compound & space group & system & observed & theory & remark & result \\
\hline
PbSiTe$_{3}$ & P$\bar{3}$1m, no. 162 & - & - & rVV10 & - & mean atomic volume 33.5 Å3/atom \\
Na4Be4AsP3 & Imm2 & - & - & r²SCAN & - & mean atomic volume 17.5 Å3/atom \\
Al$_{2}$GaB$_{2}$As$_{5}$ & R3m, no. 160 & - & - & MACE-MPA-0 (machine-learned potential) & - & E$_{f}$ -0.03 eV/atom \\
Sn$_{2}$Si$_{3}$C$_{3}$ & Pm, no. 6 & - & - & r²SCAN & - & E$_{f}$ 0.37 eV/atom \\
NiRhHg$_{3}$Mg & C2/m, no. 12 & at 12 GPa & - & HSE & - & theoretical band gap 0.00 eV \\
Cu3NbSeTe3 & R3m & - & - & HSE & - & theoretical direct band gap 2.186 eV \\
Ir$_{6}$RuFe & Cmmm, no. 65 & - & - & GGA-PBEsol & not the ground state & average bond length from Fe to its 12 closest atoms 2.678 Å \\
IrEuGe$_{2}$ & R$\bar{3}$m, no. 166 & - & - & HSE & doubtful: differences from other cells or methods may come from unequal k-meshes, smearings or other settings & G$_{H}$ 34.94 GPa; VRH Young's modulus 92.46 GPa; elastic constant C$_{11}$ 190.2 GPa; elastic constant C$_{12}$ 103.2 GPa; elastic constant C$_{13}$ 49.26 GPa; elastic constant C$_{33}$ 88.88 GPa \\
Bi$_{4}$S$_{4}$I$_{3}$Cl & P3m1, no. 156 & - & - & vdW-DF3-opt2 & doubtful: it includes the strain energy of another functional's geometry & E$_{f}$ -0.66 eV/atom \\
GaAu$_{2}$Mg & P4/mmm, no. 123 & - & - & HSE & - & softest optical mode frequency at q = 0 (negative if unstable) 35.57 cm^-1 \\
YSi$_{2}$NbO$_{8}$ & I$\bar{4}$, no. 82 & - & - & r2SCAN+rVV10 & doubtful & electron band mass 5.73 mₑ \\
Al$_{4}$Ga$_{3}$InSb$_{8}$ & R3m, no. 160 & - & - & r²SCAN & - & E$_{f}$ -0.24 eV/atom \\
Sc$_{6}$As$_{2}$PS$_{3}$ & C2/m, no. 12 & - & - & HSE & - & mean atomic volume 18.7 Å3/atom \\
Cd$_{2}$Pb$_{2}$S$_{3}$Se & R$\bar{3}$m, no. 166 & under +3.6% shear between [1$\bar{1}$00] and [0001] & - & HSE & without LO-TO splitting & top zone-centre optical mode 253 cm^-1 \\
Al$_{2}$In$_{5}$P$_{4}$As$_{3}$ & R3m, no. 160 & - & - & PET-OMAD-S+D3(BJ) (machine-learned potential) & - & softest optical mode frequency at q = 0 (negative if unstable) 27.15 cm^-1 \\
CsSrP & P4/nmm & - & - & GGA-PBEsol & - & theoretical direct band gap 1.351 eV \\
Zr$_{2}$TaGe$_{6}$ & C222, no. 21 & - & - & r²SCAN & - & density of states within about 0.2 eV of the Fermi energy 0.289 states/eV per atom \\
CdMgSeS & Pmm2, no. 25 & -1.5% biaxial strain parallel to (001) & - & GGA-PBEsol & without LO-TO splitting & top zone-centre optical mode 273 cm^-1 \\
Au & R$\bar{3}$m, no. 166 & - & - & DFT-LDA & doubtful: it includes the strain energy of another functional's geometry & E − E$_{fcc}$ 0.55 meV/atom \\
BiAgSr & I4$_{1}$md, no. 109 & - & - & HSE & - & density of states within about 0.2 eV of the Fermi energy 0.094 states/eV per atom \\
GaN & P4$_{2}$/mnm, no. 136 & - & GaN (P63mc): Young's modulus 295 GPa (nanoindentation), Poisson's ratio 0.18 (single crystal, 298 K), Vickers hardness 12 GPa, longitudinal speed of sound 7.799 km/s (single crystal, average of measured single-crystal elastic constants); GaN (wurtzite, P63mc): shear modulus 121 GPa (single crystal, indentation) & PET-OMAD-S (machine-learned potential) & - & G$_{H}$ 83.32 GPa; VRH Young's modulus 214.7 GPa; energy difference ΔE with respect to the wurtzite phase 58.47 meV/atom; Voigt-Reuss-Hill Poisson ratio ν$_{VRH}$ 0.288; Vickers hardness predicted by an empirical model 12.58 GPa; longitudinal sound velocity v$_{l}$ (polycrystalline) 6.931 km s⁻¹ \\
B$_{3}$N$_{2}$As & I$\bar{4}$m2, no. 119 & - & - & GGA-PBEsol & - & theoretical band gap 0.59 eV \\
PbW$_{5}$ & Cmmm, no. 65 & - & - & MACE-MPA-0 (machine-learned potential) & without LO-TO splitting & top zone-centre optical mode 164 cm^-1 \\
Ga$_{4}$BSb$_{5}$ & I$\bar{4}$, no. 82 & - & - & vdW-DF3-opt1 & - & mean atomic volume 26.1 Å3/atom \\